Simulation summary

W3S4Se2 (#8)
functional: optB88-vdW
calculated smallest direct gap: 1.418 eV

(11-20)-oriented CuPt-ordered GaInAs2 surface, 4.2 Å film
functional: RPBE
calculated smallest direct gap: 1.956 eV
experimental value: bulk Ga0.5In0.5As (alloy, F-43m): band gap 0.81 eV

WSSe (R3m), sheet, 2 layers
functional: PBE+rVV10L
calculated smallest direct gap: 1.268 eV
experimental value: WSSe (alloy, P63/mmc): optical gap 1.77 eV (1 layer, micro-photoluminescence peak)

wurtzite AlP (P63mc), (11-20) surface, 9.7 Å film
functional: HSE06@PBE
calculated smallest direct gap: 2.776 eV
experimental value: bulk AlP (F-43m): smallest direct gap 3.62 eV

(10-10)-oriented GaSc2N3 surface (#164), 8.2 Å film
functional: PW91
calculated smallest direct gap: 0.948 eV

SnGeS2Se2 (#6), isolated sheet, 3 layers
functional: PBE0@PBE
calculated smallest direct gap: 1.470 eV

Al6C3SeS2 (P31m), (10-10) surface, 10.4 Å film
functional: HSEsol
calculated smallest direct gap: 2.321 eV

(010)-oriented BiSb3Se2Te4 surface (#8), 8.4 Å film
functional: revPBE
calculated smallest direct gap: 0.843 eV